Computed values

* HgMg2Bi2CaNa6O12 (space group P2, monoclinic): r2SCAN meta-GGA bulk modulus B 89 GPa
* Sr6YAlB6O18 (space group R-3, rhombohedral): r2SCAN meta-GGA bulk modulus B 93 GPa
* PdZn4O5 (space group P2/m, monoclinic): r2SCAN meta-GGA bulk modulus B 137 GPa
* Cs4VSe4 (space group P42/nmc): r2SCAN meta-GGA bulk modulus B 16 GPa
* Cs2CdGeTe4 (space group Pca21): r2SCAN+rVV10 bulk modulus B 17 GPa
* NiCoZr4 (space group I422, tetragonal): DFT (PBEsol) bulk modulus B 131 GPa
* Rb3ReO5 (space group P21/c): r2SCAN meta-GGA bulk modulus B 25 GPa
* AlTaSi (space group Fdd2, orthorhombic): r2SCAN meta-GGA bulk modulus B 170 GPa
* HfTaPS (space group Imm2): r2SCAN meta-GGA bulk modulus B 184 GPa
* CuHf (space group P4/nmm, tetragonal): r2SCAN meta-GGA bulk modulus B 136 GPa
* Si3C13 (space group P2, monoclinic): r2SCAN+rVV10 bulk modulus B 221 GPa
* Cr2VGe (space group Fm-3m, cubic): r2SCAN meta-GGA bulk modulus B 166 GPa
* BaPbFeNbO6 (space group Aem2): r2SCAN+U bulk modulus B 121 GPa
* GaIn4Ru20Sc15 (space group P1, triclinic): r2SCAN meta-GGA bulk modulus B 158 GPa
* BiMg3Sm (space group P4/nmm, tetragonal): DFT (PBEsol) bulk modulus B 47 GPa
* Cu3GeTa2NbO11 (space group C2/c, monoclinic): r2SCAN+U bulk modulus B 222 GPa
* ordered Rb0.5K0.5Te (space group Pbam, orthorhombic): r2SCAN+rVV10 bulk modulus B 17 GPa
* Pt3Ta (space group Pmmn, orthorhombic): r2SCAN meta-GGA bulk modulus B 284 GPa
* NbZr6Y5N12 (space group P4/mmm, tetragonal): DFT (PBEsol) bulk modulus B 220 GPa
* HfTa3Ir4Sn4 (space group P-43m): r2SCAN meta-GGA bulk modulus B 188 GPa
* Mg2B2O (space group R-3m, rhombohedral): r2SCAN meta-GGA bulk modulus B 155 GPa
* Ru2ZrY4N (space group C2/c, monoclinic): r2SCAN meta-GGA bulk modulus B 97 GPa
* Cr2C (space group Pnnm, orthorhombic): r2SCAN meta-GGA bulk modulus B 127 GPa
* Ca2SnO4 (space group P-62m): r2SCAN meta-GGA bulk modulus B 131 GPa [expt.: Ca2SnO4 (orthorhombic Pb2PtO4-type, Pbam): bulk modulus 125 GPa (300 K, high-pressure synchrotron powder XRD)]
* BeB2C4N2 (space group P-3m1, trigonal): r2SCAN+rVV10 bulk modulus B 363 GPa
* Ti3Cu3O8 (space group C2/m, monoclinic): r2SCAN+U bulk modulus B 158 GPa
* InTlF6 (space group P1, triclinic): r2SCAN meta-GGA bulk modulus B 45 GPa
* In7Se2S7 (space group P-3m1, trigonal): r2SCAN+rVV10 bulk modulus B 33 GPa
* rock-salt TlBr (space group Fm-3m): r2SCAN meta-GGA bulk modulus B 19 GPa [expt.: TlBr (Pm-3m): bulk modulus 22.5 GPa (single crystal, 293 K, from single-crystal elastic constants)]
* Bi4Sr8OF2 (space group I4/mmm, tetragonal): r2SCAN+rVV10 bulk modulus B 43 GPa
* Ge3TeSe2 (space group P3m1): r2SCAN+rVV10 bulk modulus B 40 GPa
* CuNaO2 (space group P21/c, monoclinic): r2SCAN+U bulk modulus B 76 GPa